Computed values

- rhombohedral RbNaHg₂Br₆(11-20) slab (space group R-3, No. 148), 10.7 Å slab: HSE06 hybrid DFT ionization potential 7.47 eV
- monoclinic PtGeSb(001) slab (space group P2₁/c, No. 14), 8.8 Å slab: GGA-PBEsol mean distance to the nearest neighbour 2.493 Å, distance between the film's outermost nuclei 7.032 Å, shortest distance between two atoms 2.411 Å
- tetragonal PtPd₅Ag₄(110) slab (space group P4/mmm, No. 123), 3.9 Å slab: r2SCAN meta-GGA mean distance to the nearest neighbour 2.735 Å, distance between the film's outermost nuclei 2.018 Å, shortest distance between two atoms 2.670 Å
- TaWO₄, slab cut parallel to the (100) plane, thickness ≈ 8 Å, indexed as {001} in the underlying tetragonal cell, Ru substituted for the outermost Ta: GGA-PBEsol work function 3.87 eV
- orthorhombic barium digermanide (space group Pnma, No. 62), substitutional thallium impurity at the germanium site (site 1 of 3), sublattice concentration 1/32: r2SCAN meta-GGA computed widest gap near the Fermi level 0.452 eV, computed gap between filled and empty levels 0.000 eV [experiment: undoped BaGe2 (orthorhombic, Pnma): band gap = 1.0 eV]
- monoclinic Ba₂CaIn₂Sb₄(010) slab (space group C2/m, No. 12), 5.1 Å slab: r2SCAN meta-GGA ionization potential 3.52 eV
- orthorhombic Zr₃Ti₂Pt (space group Cmmm, No. 65): MS-B86bl (remark: doubtful: it includes the strain energy of another functional's geometry) energy of mixing from Ti5Pt and Zr5Pt in the Cmmm structure 15.95 meV/atom
- InAl3As3Sb (space group Cm): PET-MAD-S 1.6+D3(BJ) (machine-learned potential) volume 25.3 Å³ per atom
- monoclinic BeHg₅Te₆ (space group Cm, No. 8): HSEsol computed smallest direct gap 0.361 eV
- orthorhombic TaPt (space group Pmma, No. 51): EAM (force field) (remark: doubtful: it relaxed to a cell whose proportions differ from the given one's by over 8%) lowest optical phonon at the zone centre (negative if imaginary) -70.63 cm⁻¹
- trigonal SrSbAsO₆ (space group P312, No. 149), neutral interstitial fluorine atom, pure-element reservoirs, 27-atom supercell: GGA-PBEsol formation energy 0.09 eV
- tetragonal Ta₄WRu₃ (space group I4/mmm, No. 139), neutral tantalum vacancy, pure-element reservoirs, 32-atom supercell: r2SCAN-L (remark: doubtful: it includes the strain energy of another functional's geometry) formation energy 1.53 eV
- trigonal Ag₅Cu₄ (space group P-3m1, No. 164), neutral copper vacancy (next to 3 Ag and 9 Cu), in the copper-rich limit, using a cell of 36 atoms: r2SCAN meta-GGA formation energy 0.84 eV
- tetragonal Cs₂PdH₄(100) slab (space group P4₂/mnm, No. 136), 9.2 Å slab: HSE06 hybrid DFT electron affinity 0.95 eV
- Sn3GeO8 (space group Cm), neutral O interstitial, 36-atom cell, from the pure elements: HSE06 hybrid DFT formation energy 1.70 eV
- monoclinic Ga₆NP₂As₃ (space group Pm, No. 6): TM computed gap between filled and empty levels 0.000 eV
- MgCdZnSe3 (space group P3m1), neutral Zn vacancy, 54-atom cell: rev-vdW-DF2 (remark: doubtful: the moment doesn't fit the electron count, so bands are partly filled on this k-mesh) net spin moment of the cell 0.543 μB, largest spin moment on one atom 0.073 μB
- Pt3Cu (space group R-3m), (10-10) surface, 4.7 Å film: N12 (remark: doubtful: it includes the strain energy of another functional's geometry) surface energy 1.92 J/m²
- Ga3BN3P (space group P3m1), (11-20) surface, 7.9 Å film: WC electron affinity 3.97 eV
- orthorhombic Pd₃B (space group Pnma, No. 62): HSE12 density of states within about 0.4 eV of the Fermi level 0.248 states/eV per atom
- gamma-gallium selenide, substitutional gold impurity at the gallium site (site 1 of 2), sublattice concentration 1/14: GGA-PBEsol computed widest gap near the Fermi level 0.228 eV, computed gap between filled and empty levels 0.000 eV [experiment: undoped GaSe (R3m): band gap = 2.0 eV]
- orthorhombic Ti₆NbBi (space group Amm2, No. 38), substitutional lead impurity at the bismuth site, sublattice concentration 1/4: HSE06 hybrid DFT density of states within about 0.4 eV of the Fermi level 0.746 states/eV per atom
- MgCN2 (space group R-3m), Se substituting for Mg, 12.5% Se: HSE06 hybrid DFT computed widest gap near the Fermi level 2.889 eV, computed gap between filled and empty levels 2.889 eV
- Zr₃AlC₂ MAX phase, substitutional indium impurity at the aluminum site, sublattice concentration 1/6: GGA-PBEsol substitution energy -0.27 eV